Simulation summary

Crystal & Symmetry & Method & Remark & Formation energy [eV/atom] & experiment \\
\hline
iridium(IV) sulfide & Pnma & PBE0 & - & -0.57 & formation enthalpy = -138 kJ/mol, or -0.4768 eV/atom \\
antimony selenoiodide & Pnma & BLYP & it relaxed far from the starting structure & -0.30 & formation enthalpy = -77.31 kJ/mol (powder, 298 K, electromotive force) \\
AuTeI & P21/c & r2SCAN+D3 & - & -0.13 & - \\
cubic calcium zirconium oxide & Pm-3m & BEEF-vdW, with its ensemble's spread & - & -3.17 & CaZrO3 (Pnma): formation enthalpy = -1767 kJ/mol (298 K, Kubaschewski's thermochemical tables) \\